Simulation summary

Formula; Space group; System; Theory; Remark; Result; experiment
TiCuAl; P-6m2, #187; neutral Al antisite on the Cu site (Al_Cu), cell size N_atoms = 36; DFT (r2SCAN); -; electronic DOS in a window of about ±0.4 eV centered on the Fermi energy 0.652 states/eV per atom; -
SiSbSe3; R-3; -; rVV10; doubtful: the gap is so narrow that the bands may be inverted; average electron effective mass 0.11 m₀; -
TaNb3C2; Pmc21, #26; -; DFT-PBEsol; -; enthalpy of formation -0.59 eV atom⁻¹; -
AgSbTe2 (silver antimony telluride); C2/m, #12; (010) face, film thickness 6.5 Å; DFT-PBEsol; -; surface energy 0.48 J m⁻²; -
FeAuZn; P4/nmm, #129; (101) face, film thickness 11.3 Å; hybrid DFT (HSE06); -; calculated E_gap 0.00 eV; -
YRuCo2Ga4; R-3m, #166; (10-10) face, film thickness 4.7 Å; DFT-PBEsol; -; electron work function 4.01 eV; -
Cs2SeTe2; Cmc21; -; DFT (r2SCAN); -; V/N 45.7 Å3/atom; -
La2Ni2Ga; P4/mbm, #127; -; DFT (r2SCAN); -; electronic DOS in a window of about ±0.2 eV centered on the Fermi energy 0.660 states/eV per atom; -
BeMg3S4; I-42m, #121; -; DFT-PBEsol; doubtful: it relaxed to a cell whose proportions differ from the given one's by over 8%; V/N 20.2 Å3/atom; -
AgBiSTe; P4/nmm, #129; -; MS1; -; electronic DOS in a window of about ±0.2 eV centered on the Fermi energy 0.102 states/eV per atom; -
Ag7Cu2; C2/m, #12; (100) face, film thickness 4.3 Å; EAM (force field); -; surface energy 1.05 J m⁻²; -
Fe4As4Te3Se; P1, #1; -; PET-OMat-S (machine-learned potential); -; "polycrystalline transverse sound velocity 3.215 km/s; Debye temperature ΘD from the average sound velocity 407.5 K"; -
TaPt5; C2/m, #12; (010) face, film thickness 7.8 Å; EAM (force field); -; surface energy 2.03 J m⁻²; -
Li3AlGa2S6; Cm, #8; -; DFT (LDA); doubtful; average electron effective mass 0.37 m₀; -
Ni2Zn3Ge; Fd-3m, #227; Ni-site Fe (Fe_Ni), on 1 of 8 sublattice sites; DFT (r2SCAN); -; "a-axis length 10.78 Å; average of the 12 shortest interatomic distances from the doping site 2.586 Å; relative change in mean atomic volume 0.763 %"; -
α-AgVO3; C2/c; -; DFT (r2SCAN); -; V/N 14.4 Å3/atom; volume 14.08 Å³/atom (diffraction)
scheelite calcium tungstate; -; (101) face, film thickness 4.7 Å; DFT (r2SCAN); -; VBM depth below vacuum 7.57 eV; -
Co2Ga2Sn; P-3m1; Si substituting for Ga, 25% Si; hybrid DFT (HSE06); -; electronic DOS in a window of about ±0.4 eV centered on the Fermi energy 0.369 states/eV per atom; -
Hf2Zr3C2N3; R3m, #160; C-site B (B_C) (next to 3 Hf and 3 Zr), on 1 of 8 sublattice sites; vdW-DF-cx; -; electronic DOS in a window of about ±0.4 eV centered on the Fermi energy 0.236 states/eV per atom; -
In5GaP3As3; Pm, #6; In-site Cd (Cd_In) (site 2 of 5), on 1 of 10 sublattice sites; BLYP; doubtful: it includes the strain energy of another functional's geometry; substitution energy 0.67 eV; -
Co4Pt5Ni; P4/mmm, #123; -; LAK; -; "electronic DOS in a window of about ±0.4 eV centered on the Fermi energy 0.784 states/eV per atom; spin polarization P close to the Fermi level -65.61 %; maximum site-projected spin moment 2.245 μ_B"; -
WReTe4; P-1, #2; free-standing 2D crystal, 1-layer-thick film; r2SCAN+D3(BJ); -; "⟨dNN⟩ 2.693 Å; thickness excluding van der Waals radii 4.239 Å; a-axis length 7.043 Å; length of lattice vector b 7.124 Å"; -
TaZn2Al5; C2/m, #12; -; PET-OMat-S (machine-learned potential); -; enthalpy of formation -0.08 eV atom⁻¹; -
La2FePdO6; R-3, #148; Pd-site Ni (Ni_Pd), on 1 of 4 sublattice sites; DFT-PBEsol; not the ground state; "electronic DOS in a window of about ±0.4 eV centered on the Fermi energy 0.351 states/eV per atom; spin polarization P close to the Fermi level -46.91 %; total spin moment ms of the cell 14.75 μ_B; maximum site-projected spin moment 3.035 μ_B"; -
TaNi2Te2; Pnma, #62; -; rVV10; -; enthalpy of formation -0.30 eV atom⁻¹; -
tetragonal Rb2KInF6; -; -; GW (G0W0 from r2SCAN); -; "calculated widest band gap in the vicinity of the Fermi level 9.298 eV; calculated HOMO-LUMO energy gap ΔEHL 9.298 eV"; -
TiWRu3Ni3; P-4m2, #115; -; DFT-PBEsol; -; V/N 12.6 Å3/atom; -
AuZn5; P-62m, #189; (10-10) face, film thickness 12.4 Å; r2SCAN+SOC; -; electronic DOS in a window of about ±0.2 eV centered on the Fermi energy 0.216 states/eV per atom; -
ReOF2; C2/m, #12; free-standing 2D crystal, 1-layer-thick film; r2SCAN+rVV10; -; electronic DOS in a window of about ±0.2 eV centered on the Fermi energy 0.178 states/eV per atom; -
In3GaAl2N6; C2; (100) surface, 9.9 Å film; rev-vdW-DF2; -; CBM depth below vacuum 4.57 eV; -
Ni2Ge3O8; C2/m, #12; (110) face, film thickness 4.9 Å; HSE03; -; CBM depth below vacuum 4.19 eV; -
TiNbCo6; P-6m2, #187; -; hybrid DFT (HSE06); -; electronic DOS in a window of about ±0.4 eV centered on the Fermi energy 0.559 states/eV per atom; -